Experimentally, undoped AgNCO (Cmcm) has an optical gap of 4.0 eV (optical). According to rev-vdW-DF2, a neutral Ag interstitial in AgNCO [Cmcm] (32-atom cell) has a calculated widest gap in the density of states around E_F of 1.571 eV and a calculated gap between the highest occupied and lowest unoccupied levels of 0.000 eV. According to HSE06, CaMnF₆ [R3̄, no. 148] has a calculated widest gap in the density of states around E_F of 5.587 eV, a calculated gap between the highest occupied and lowest unoccupied levels of 5.587 eV and a max. atomic spin moment m_s of 2.659 μ_B. In experiments on undoped InTe (I4/mcm), the band gap is 0.22 eV (polycrystal, optical absorption). At the rVV10 level, the point defect V(In)× (site 1 of 3) in InTe [C2/m, no. 12] (supercell of 36 atoms) shows a calculated widest gap in the density of states around E_F of 0.316 eV and a calculated gap between the highest occupied and lowest unoccupied levels of 0.000 eV. At the r2SCAN+D3(BJ) level, the point defect V(F)× (site 2 of 3) in BaTiF₅ [C2/c, no. 15] (supercell of 42 atoms) shows a calculated widest gap in the density of states around E_F of 4.966 eV and a calculated gap between the highest occupied and lowest unoccupied levels of 0.048 eV. At the HSE06 level, the point defect P(Ni) in BaNiO₃ [P6₃mc, no. 186] (with 16.7% phosphorus) (remark: doubtful: the cell may not be fully relaxed) shows a calculated widest gap in the density of states around E_F of 1.429 eV and a max. atomic spin moment m_s of 0.788 μ_B. In the lab, undoped Ga2O3 (α, corundum, R-3c) shows a band gap of 5.1 eV. At the r2SCAN+rVV10 level, the point defect Cd(Ga) in alpha-Ga₂O₃ (1/28 substitution) shows a calculated widest gap in the density of states around E_F of 2.924 eV and a calculated gap between the highest occupied and lowest unoccupied levels of 0.000 eV. When undoped ZnSnAs2 (chalcopyrite, I-42d) is measured, the band gap is 0.73 eV (300 K). According to PBEsol, Se substituting for Zn in chalcopyrite ZnSnAs2 [I-42d] (1 in 10) has a calculated widest gap in the density of states around E_F of 0.309 eV and a calculated gap between the highest occupied and lowest unoccupied levels of 0.309 eV. At the HSE06 level, the point defect Hᵢ× in In₈P₅As₂Sb [Amm2, no. 38] (supercell of 32 atoms) shows a calculated widest gap in the density of states around E_F of 0.659 eV and a calculated gap between the highest occupied and lowest unoccupied levels of 0.000 eV. According to HISS, a neutral S vacancy (4-fold site) in MnCr2S4 [P-1] (28-atom cell) has a calculated widest gap in the density of states around E_F of 0.998 eV, a calculated gap between the highest occupied and lowest unoccupied levels of 0.998 eV, a cell spin magnetic moment of 0.000 μ_B and a max. atomic spin moment m_s of 4.373 μ_B. According to r2SCAN, the point defect V(Sn)× (site 1 of 2) in HfZrSn₂S₈ [I4̄m2, no. 119] (supercell of 24 atoms) has a calculated widest gap in the density of states around E_F of 0.599 eV and a calculated gap between the highest occupied and lowest unoccupied levels of 0.599 eV. According to mBEEF, the point defect Zn(Ga) (site 2 of 3) in Ga₅AlSb₆ [Pmm2, no. 25] (1/10 substitution) has a calculated widest gap in the density of states around E_F of 0.346 eV and a calculated gap between the highest occupied and lowest unoccupied levels of 0.000 eV. At the DD-RSH-CAM level, the point defect Br(At) (22-fold site) in BaH₂At [Cm, no. 8] (1/8 substitution) shows a calculated widest gap in the density of states around E_F of 4.913 eV and a calculated gap between the highest occupied and lowest unoccupied levels of 4.913 eV. At the optB88-vdW level, BaCaSn2O6 [Pmn21] shows a calculated widest gap in the density of states around E_F of 1.685 eV and a calculated gap between the highest occupied and lowest unoccupied levels of 1.685 eV. At the r2SCAN+rVV10 level, the point defect V(Tl)× in LiTl₂GaF₆ [P3̄m1, no. 164] (supercell of 30 atoms) shows a calculated widest gap in the density of states around E_F of 4.470 eV and a calculated gap between the highest occupied and lowest unoccupied levels of 0.706 eV. At the r2SCAN level, Cd5ZnSe3Te3 [P3m1] shows a calculated widest gap in the density of states around E_F of 0.719 eV and a calculated gap between the highest occupied and lowest unoccupied levels of 0.719 eV. According to PBEsol, NaGa₅S₉ [P1, no. 1] (distant pair) has a calculated widest gap in the density of states around E_F of 1.734 eV and a calculated gap between the highest occupied and lowest unoccupied levels of 0.000 eV. According to r2SCAN+SOC, the point defect V(N)× (site 3 of 5) in Ga₅AlN₅P [Cm, no. 8] (supercell of 36 atoms) has a calculated widest gap in the density of states around E_F of 0.242 eV and a calculated gap between the highest occupied and lowest unoccupied levels of 0.000 eV. According to r2SCAN, the point defect Rbᵢ× in Rb₂GeAs₂ [Ibam, no. 72] (supercell of 30 atoms) has a calculated widest gap in the density of states around E_F of 1.034 eV and a calculated gap between the highest occupied and lowest unoccupied levels of 0.000 eV. At the PBEsol level, the point defect Arᵢ× in NaCuZr₂F₁₁ [P1̄, no. 2] (supercell of 30 atoms) shows a calculated widest gap in the density of states around E_F of 3.626 eV and a calculated gap between the highest occupied and lowest unoccupied levels of 0.665 eV. According to HSE06, SnBGe₁₀ [P1, no. 1] (two dopants in close proximity) has a calculated widest gap in the density of states around E_F of 0.497 eV and a calculated gap between the highest occupied and lowest unoccupied levels of 0.000 eV. According to DD-RSH-CAM, tetragonal PbTiO₃ has a calculated widest gap in the density of states around E_F of 3.822 eV and a calculated gap between the highest occupied and lowest unoccupied levels of 3.822 eV. At the HSE03 level, Hg substituting for Cd in CdPdPt2O6 [Cmmm] (1 in 4) shows a calculated widest gap in the density of states around E_F of 1.694 eV and a calculated gap between the highest occupied and lowest unoccupied levels of 1.694 eV. At the rVV10 level, Mg substituting for In in InAt3 [C2/m] (1 in 8) shows a calculated widest gap in the density of states around E_F of 0.415 eV and a calculated gap between the highest occupied and lowest unoccupied levels of 0.000 eV. Experiment gives MgSiO3 (enstatite, Pbca) a band gap of 8.8 eV (300 K, normal-incidence specular reflectance). At the HSE06 level, MgSiO3 post-perovskite [Cmcm] shows a calculated widest gap in the density of states around E_F of 7.100 eV and a calculated gap between the highest occupied and lowest unoccupied levels of 7.100 eV. At the PBEsol level, Ge₂SeTe [Cm, no. 8] shows a calculated widest gap in the density of states around E_F of 0.338 eV and a calculated gap between the highest occupied and lowest unoccupied levels of 0.338 eV. According to HSE06@PBE, the point defect Ge(Hf)× in HfGeO₄ [C2/c, no. 15] (supercell of 24 atoms) has a calculated widest gap in the density of states around E_F of 3.615 eV and a calculated gap between the highest occupied and lowest unoccupied levels of 3.615 eV. According to HISS, the point defect Nᵢ× in Sc₅In₃N₈ [Fmm2, no. 42] (supercell of 48 atoms) has a calculated widest gap in the density of states around E_F of 2.172 eV, a calculated gap between the highest occupied and lowest unoccupied levels of 2.172 eV, a cell spin magnetic moment of 1 μ_B and a max. atomic spin moment m_s of 0.228 μ_B. As measured, undoped BaHgSe2 (Pmc21) has a band gap of 1.56 eV (optical diffuse reflectance spectroscopy). At the HSE06 level, the point defect Cl(Se) (site 4 of 4) in BaHgSe₂ [Pmc2₁, no. 26] (1/16 substitution) shows a calculated widest gap in the density of states around E_F of 0.492 eV and a calculated gap between the highest occupied and lowest unoccupied levels of 0.000 eV. At the HISS level, the point defect Te(Br) in RbCaBrI₂ [P2₁/m, no. 11] (1/6 substitution) shows a calculated widest gap in the density of states around E_F of 2.273 eV, a calculated gap between the highest occupied and lowest unoccupied levels of 1.724 eV and a cell spin magnetic moment of 1 μ_B. In experiments on undoped Mg2SiO4 (forsterite, Pnma), the band gap is 7.8 eV. According to DD-RSH-CAM, the point defect Te(Mg) (site 2 of 3) in modified spinel Mg₂SiO₄ (1/16 substitution) has a calculated widest gap in the density of states around E_F of 4.973 eV and a calculated gap between the highest occupied and lowest unoccupied levels of 4.973 eV. At the evGW@r2SCAN level, the point defect Al(Ga)× (site 1 of 2) in InGa₃Al₄As₈ [C2, no. 5] (supercell of 32 atoms) shows a calculated widest gap in the density of states around E_F of 1.628 eV and a calculated gap between the highest occupied and lowest unoccupied levels of 1.628 eV. When undoped CdAs2 (I4122) is measured, the band gap is 1.0 eV (approximate value, crystalline). According to HSE12s, Mg substituting for Cd in CdAs2 [I4122] (1 in 8) has a calculated widest gap in the density of states around E_F of 1.056 eV and a calculated gap between the highest occupied and lowest unoccupied levels of 1.056 eV.